Co2PdPt5 [I4/mmm, tetragonal], uniaxially strained by +2.4% along [001] by HISS => calculated electronic band gap 0.00 eV
TiIrRhCd [F-43m, cubic] by HSE06 => calculated electronic band gap 0.00 eV
HfV4Mo3 [P4/mmm, tetragonal] by optB88-vdW => calculated electronic band gap 0.00 eV
LaAgMo2O8 [I-4], +3% biaxial strain in the (001) plane, other dimensions held by r2SCAN+rVV10 => calculated electronic band gap 2.93 eV
baddeleyite-type hafnium oxide by DD-RSH-CAM => calculated electronic band gap 6.77 eV [experiment: band gap 5.9 eV]
Ni3Sn [I4/mmm, tetragonal], (110) biaxial strain, ε_∥ = -3%, ε_⊥ = 0 by r²SCAN => calculated electronic band gap 0.00 eV [experiment: unstrained Ni3Sn (P63/mmc): band gap 0 eV (a metal, no gap)]
Ta2Ag [P4/nmm, tetragonal] by HSE06 => calculated electronic band gap 0.00 eV
CsNa2Bi [Pmmn, orthorhombic], uniaxially strained by -0.5% along [010] by HSE12s => calculated electronic band gap 0.41 eV
rhombohedral boron nitride, +2% [11-20] uniaxial strain, lateral dimensions fixed by GFN1-xTB (tight binding) => calculated electronic band gap 3.95 eV [experiment: unstrained BN (3-layer polytype, R3m): optical gap 5.95 eV (8 K, micro-photoluminescence)]
CdHfN2 [R-3m, rhombohedral], under biaxial strain of +0.8% in the (0001) plane by HSE12 => calculated electronic band gap 3.20 eV
Ti2SiMoC4 [P3m1, trigonal] by LAK => calculated electronic band gap 0.00 eV
InNbO4 (indium niobate) [Pnc2, orthorhombic], (001) biaxial strain, ε_∥ = +2.4%, ε_⊥ = 0 by DD-r2SCANH => calculated electronic band gap 5.30 eV
BaGeAs2O8 [C2/m], +1% biaxial strain in the (001) plane, other dimensions held by DD-r2SCANH => calculated electronic band gap 6.91 eV
TaVW2 [Imm2, orthorhombic] by optB86b-vdW => calculated electronic band gap 0.00 eV
Ga4Al2N3P3 [C222, orthorhombic] by HSE06 => calculated electronic band gap 0.35 eV
AlInSiS [Cc] by DSH => calculated electronic band gap 2.02 eV
MgTaCu4 [F-43m] by HSE06 => calculated electronic band gap 0.00 eV
LaInTe2 [R3m, rhombohedral], uniaxially strained by -1% along [11-20] by HSE06 => calculated electronic band gap 0.89 eV
LiCdPTe4 [I-4], -1.6% uniaxial strain along [110] by HSE06 => calculated electronic band gap 1.44 eV
HfCu3SeS3 [R3m, rhombohedral] by r2SCAN+SOC => calculated electronic band gap 0.00 eV
CsBe4As3 [P4/mmm] by LDA => calculated electronic band gap 0.48 eV
CuIrS2 [P21/m, monoclinic] by LDA+U => calculated electronic band gap 0.69 eV
Mg2BiN3 [Cmc21] by r2SCAN+D3(BJ) => calculated electronic band gap 0.96 eV
MgZnSe2 [R-3m, rhombohedral], under biaxial strain of -3.6% in the (10-10) plane by HSE06 => calculated electronic band gap 1.09 eV